barium nickel oxide (Ba<sub>4</sub>Ni<sub>3</sub>O<sub>9</sub>) (P-6m2) / r2SCAN+U / formation energy from the elements -2.0 eV per atom
Ho-Ta-Os compound HoTaOs<sub>2</sub> (Fm-3m) / PBE / bulk modulus 209 GPa
rubidium tetrabromozincate (P2<sub>1</sub>/m) / r2SCAN+rVV10 / magnetic moment per atom 0.0 μB/atom
strontium copper oxide (SrCuO<sub>2</sub>) (Cmcm) / r2SCAN / mass density 5.34 g/cm³ / crystal binding energy relative to isolated atoms 4.76 eV per atom; vs experiment: density 5.32 g/cm³ (single crystal, X-ray density)
Sc<sub>2</sub>Cu<sub>2</sub>Sr<sub>3</sub>O<sub>5</sub>S<sub>2</sub> (I4/mmm) / r2SCAN+rVV10 / average volume per atom 15 Å³/atom; vs experiment: volume 15.42 Å³/atom (diffraction)
H4Si6CO12 (R-3m) / an optimally tuned hybrid (PBE-based) / computed difference between the minimum direct gap and the fundamental gap with the optimally tuned hybrid functional 0.00 eV / tuned short-range exact-exchange admixture 39.8 % / ⟨r²⟩ − ⟨r⟩² of the Wannier function used for tuning 1.14 Å²
nickel niobium selenide (NiNbSe<sub>2</sub>) (Pmna) / r2SCAN+rVV10 / mass density 6.64 g/cm³ / crystal binding energy relative to isolated atoms 4.99 eV per atom / density of states at the Fermi level 0.263 per eV per atom
cesium barium chloride (CsBaCl<sub>3</sub>) (I4/mcm) / r2SCAN0 / computed smallest direct band-gap energy E<sub>g</sub>,dir 7.30 eV / mass density 3.12 g/cm³ / signed distance to the hull of all other phases (positive above) 55 meV/atom
CaCl<sub>2</sub>F<sub>8</sub> (P4/mcc) / diffusion Monte Carlo on cohesion (with LDA's fixed nodes) / DMC cohesive energy 2.40 eV per atom
HgBiO<sub>2</sub>I (Cmcm) / r2SCAN+rVV10 / formation energy from the elements -0.8 eV per atom
Li2Zn(CO3)2 (P1) / HSE06 / computed smallest direct band-gap energy E<sub>g</sub>,dir 6.63 eV / mass density 2.81 g/cm³
Li-Ce-Mg-Ir compound Li<sub>2</sub>Ce<sub>2</sub>MgIr<sub>2</sub> (Cmmm) / r2SCAN / average volume per atom 23 Å³/atom
CdAgNa<sub>3</sub>OF<sub>4</sub> (P4mm) / r2SCAN / magnetic moment per atom 0.0 μB/atom
strontium protactinium oxide (SrPa<sub>2</sub>O<sub>6</sub>) (C2/m) / r2SCAN / formation energy from the elements -3.9 eV per atom
cesium gold bromide (Cs<sub>2</sub>AuBr) (R-3m) / r2SCAN+rVV10 / computed smallest direct band-gap energy E<sub>g</sub>,dir 3.42 eV
sodium cadmium oxide (Na<sub>2</sub>CdO<sub>2</sub>) (C2) / r2SCAN / magnetic moment per atom 0.0 μB/atom